Formula  Space group  Case  measured  Functional  Remark  ω_max(Γ) [1/cm]
PtMn2Ge  P4/mmm  -3.6% uniaxial strain parallel to [100]  -  HSE06  without LO-TO splitting  246
rhombohedral tungsten disulphide  -  +0.5% uniaxial strain parallel to [11-20]  unstrained WS2 (P63/mmc): highest zone-centre phonon 438.3 cm⁻¹ (powder, 300 K, infrared reflectance)  r²SCAN+D3(BJ)  without LO-TO splitting  437
AgAuNiSr  R3m  -  -  HSE12  without LO-TO splitting  194
NbCuSn  P63/mmc  -  -  r²SCAN  without LO-TO splitting  212
TiV2Co6Sn3  Immm  at 8 GPa  -  r²SCAN  without LO-TO splitting  294
CdHfF6  Fm-3m  -  -  r²SCAN  without LO-TO splitting  670
CsPSSe2  Immm  +1.6% uniaxial strain along [100], other dimensions held  -  PBEsol  without LO-TO splitting  508
TlSrFCl2  P21/m  -  -  rVV10  without LO-TO splitting  334